compound & space group & case & method & remark & result & observed \\
\hline
HfPd2 (112) & I4/mmm & - & r2SCAN & - & surface formation energy 1.81 J/m² & - \\
K2ThO3 & C2/m & - & HSE06 & - & calculated smallest direct gap 5.28 eV & - \\
Be2ThN2 & P-3m1 & - & r2SCAN & - & net spin moment 0.00 μ_B/atom & - \\
Au/Pt(111) at −1.5% strain & - & - & RPBE & - & mean d-band energy -3.45 eV; lowest second-layer exchange energy 0.32 eV; dissolution potential U_diss 1.58 V & - \\
Cs2CaI4 & I4/mmm & - & r2SCAN+rVV10 & - & atomic volume 49.9 Å³/atom & - \\
1L-MoS2 (+2 C, +2 H, −2 S), config. 659845 & - & - & r2SCAN & - & E_rel (start = 0) -0.45 eV & - \\
TlPbLaF6 & Imm2 & - & r2SCAN & - & mass density 6.78 g/cm^3; formation energy with respect to competing phases 39 meV/atom & - \\
BAs:Be (N_Be = 10^19.67 cm⁻³, T_growth = 725 °C, anion share = 0.6) & - & - & VASP (PBEsol) & an upper limit & common logarithm of the compensating charge per cubic centimetre 12 & - \\
H2N–Si(O)–O–Si–NH2 dimer on a surface strained by −1% & - & - & Quantum ESPRESSO (PBE, equivalent core) & - & core-level shift (CLS) of N 1s 0.51 eV; ΔBE(Si 2p, left atom) 2.18 eV & - \\
xenotime YPO4 & I41/amd & - & HSE06 & - & calculated smallest direct gap 8.04 eV & optical gap 8.55 eV (powder, 7 K, exciton peak in VUV luminescence excitation spectrum) \\
Ag3Bi5Br12 & R3 & - & r2SCAN & - & mass density 5.36 g/cm^3; formation energy with respect to competing phases 58 meV/atom; crystal binding energy relative to isolated atoms 2.41 eV atom⁻¹ & - \\
ThRu2SiC & Cmcm & (100) surface & RPBE & - & CH3 adsorption energy (RPBE) 0.28 eV & - \\
cubic BaSnO3 & Pm-3m & - & HSE06 & - & calculated bandgap 2.51 eV & band gap 3.1 eV (perovskite) \\
ScInF6 & R-3 & - & r2SCAN+rVV10 & - & electron density-of-states effective mass 0.69 m₀; effective electron mass mn* in the direction of lowest mass 0.67 m₀; electron effective mass in the heaviest direction 0.72 m₀; energy separation to the next conduction band at the CBM 1.14 eV; density of states effective mass of holes mdh 22.38 m₀; hole effective mass in the lightest direction 9.48 m₀ & - \\
Pt2ZrIn & Fm-3m & - & r2SCAN & - & mass density 13.69 g/cm^3; formation energy with respect to competing phases 57 meV/atom; crystal binding energy relative to isolated atoms 5.77 eV atom⁻¹; total density of states (TDOS) at EF 0.52 per eV per atom & - \\
ZrTiAs (001) & P4/nmm & - & PBE & - & WF 3.01 eV & - \\